Computed values

Formula; Space group; System; Method; Remark; Result; experiment
Cu2TiSe3; C2/m; -; an optimally tuned hybrid (PBE-based, with a spin-orbit correction); -; computed difference between the minimum direct gap and the fundamental gap with the optimally tuned hybrid functional 0.23 eV; -
Zr6P2N; P-62m; -; r²SCAN; -; heat of formation -0.9 eV per atom; -
Zn2GeTe4; I-42m; (102)-oriented surface; r2SCAN+rVV10; -; surface energy 0.5 J m⁻²; -
La2YIr; Pnma; -; r²SCAN; -; "spectral bandwidth of optical hyperbolicity 0.00 eV; metric chroma (C*) 7; L* value 78; a* value 2; b* component in CIE L*a*b* color space 7; lowest plasma energy ħω_p over all polarisations 1.90 eV"; -
Bi3AlS6; P2_1/m; temperature: 300; r2SCAN+rVV10; -; "max. principal κL (300 K, BTE, r2SCAN) 2.11 W/m-K; direction-averaged phonon thermal conductivity of the isotopically pure crystal at room temperature from the Boltzmann transport equation with r2SCAN 1.33 W/m-K; four-phonon contribution to the total scattering rate of heat-carrying phonons at room temperature (BTE, r2SCAN) 14.4 %; Λ at κ_cum/κL = 0.5 (r2SCAN phonon BTE, 300 K) 25.1 nm; lattice contribution to the thermal conductivity along a at room temperature (Boltzmann transport, r2SCAN functional) 0.96 W/m-K; κL along b at room temperature (r2SCAN, phonon BTE) 2.11 W/m-K"; -
SrZnGa; P6_3/mmc; (11-24)-oriented surface; r²SCAN; -; surface energy 0.8 J m⁻²; -
copper(II) phosphate; P-1; -; HSE; without scattering by spins; "a-axis lattice thermal conductivity at room temperature (BTE, HSE06) 7.57 W/m-K; bb component of the lattice thermal conductivity tensor at room temperature (BTE with HSE06 force constants) 4.12 W/m-K; BTE-predicted c-direction phonon thermal conductivity κph at room temperature in HSE06 7.68 W/m-K; κL,avg (300 K, isotopically pure, BTE, HSE06) 6.82 W/m-K; highest principal lattice thermal conductivity at room temperature from the Peierls–Boltzmann equation with the HSE06 hybrid functional 10.05 W/m-K"; -
Li2GeO3; Cmc21; -; HSE; -; computed minimum vertical gap between the valence and conduction bands 5.72 eV; optical gap = 6.0 eV
Sc2Ni3B6; Cmmm; -; Meep, on r2SCAN; -; "wire-grid extinction ratio (ER) at λ = 365 nm 24.1 dB; wire-grid transmittance T at λ = 365 nm 65 %"; -
MgHfN2; R-3m; (10-14)-oriented surface; r²SCAN; -; surface energy 1.4 J m⁻²; -
YSe5; Cmcm; -; r2SCAN+rVV10; -; magnetic moment 0.0 μB/atom; -
Li2ThTe3; C2/m; -; HSEsol; -; heat of formation -1.3 eV per atom; -
Y4Hf3O12; P-1; -; r²SCAN; -; "modulus of rigidity (G) 85 GPa; elastic modulus (E) 220 GPa"; -
LuMoO4; C2/c; (021)-oriented surface; r²SCAN; perhaps lowered by a distortion; surface energy 1.1 J m⁻²; -
chalcopyrite copper gallium telluride; I-42d; -; r²SCAN; -; volume 27 Å3/atom; -
ScZr2In; P4/mmm; -; r²SCAN; -; "largest atom-resolved magnetic moment 0.40 μ_B; magnetisation μ0M 0.00 T; spin polarization ratio at the Fermi energy (absolute value) 0.00 %; min(E_non-FM) − EFM -10 meV per magnetic atom"; -